Computed values

Q: What does r2SCAN give for the (100) surface of Ba7GaBi2O2 in I4/mmm (7.9 Å film)?
A: The work function is 2.4 eV.

Task: estimate the PBEsol result for AlB2SbAs2 in Cm, #8.
Answer: elastic Debye temperature 411.4 K

Q: What does rVV10 give for a neutral selenium-on-molybdenum antisite in MoWSe4 in R3m, #160 (24-atom simulation cell, with respect to the elemental phases)?
A: The formation energy is 4.8 eV.

Task: estimate the PBEsol result for hydrogen replacing oxygen (4-fold site) in Cu2CaO3 in Pmmn, #59 (x_H = 8.33%).
Answer: density of states within about 0.4 eV of the Fermi level 0.280 states/eV per atom

Task: estimate the r2SCAN result for iron replacing gallium in GaV2C MAX phase (sublattice concentration 1/8).
Answer: lattice constant a 2.908 Å, lattice constant c 12.82 Å, mean distance from the doped site to its 12 nearest neighbours 2.800 Å and change in volume per atom -0.318 %

Task: estimate the PET-MAD-S 1.6 (machine-learned potential) result for the (001) face of Sc2Ge in P4/nmm, #129 (film thickness 22.3 Å).
Answer: surface energy 1.1 J/m²

Q: What does PBEsol give for the (010) surface of Ti5MoC6 in C2/m (9.1 Å film)?
A: The work function is 3.7 eV.

Task: estimate the HSEsol result for ReSSe in I-4m2, #119.
Answer: calculated widest gap near the Fermi level 0.962 eV and calculated gap between filled and empty levels 0.962 eV
As measured, ReSSe (alloy, P-1) has an optical gap of 1.39 eV (exciton peak in optical absorption).

Q: What does r²SCAN+SOC give for a neutral Pt-on-Ge antisite in Pt5NiGeSi2 in C2 (36-atom cell)?
A: The density of states within about 0.4 eV of the Fermi level is 0.352 states/eV per atom.

Task: estimate the HISS result for the (100) face of KCO2H in Cmcm, #63 (film thickness 5.8 Å) (remark: doubtful: it includes the strain energy of another functional's geometry).
Answer: surface energy 0.3 J/m²

Task: estimate the MACE-MPA-0 (machine-learned potential) result for Hf2K2Br5Cl in Amm2, #38.
Answer: volume 31 Å³ per atom

Task: estimate the PBEsol+SOC result for scheelite-type yttrium orthovanadate in I41/a, #88.
Answer: calculated widest gap near the Fermi level 2.750 eV and calculated gap between filled and empty levels 2.750 eV
Experimentally, YVO4 (zircon, I41/amd) has a band gap of 3.8 eV (single crystal, optical absorption and reflectance).

Q: What does HSE06@PBE give for AlIn2As3 in Imm2, #44?
A: The calculated band gap is 1.0 eV.

Task: estimate the HSE06 result for Cd substituting for Na (8-fold site) in Na2PtSe2 in Cmc21 (1 in 12).
Answer: calculated widest gap near the Fermi level 1.340 eV and calculated gap between filled and empty levels 0.000 eV

Q: What does LDA give for Br substituting for Te in MoSTe in P-6m2 (1 in 8) (remark: doubtful)?
A: The net spin moment of the cell is 0.027 μB and the largest spin moment on one atom is 0.005 μB.

Q: What does LDA give for the (110) face of W3V in Fm-3m, #225 (film thickness 4.4 Å)?
A: The work function is 4.6 eV.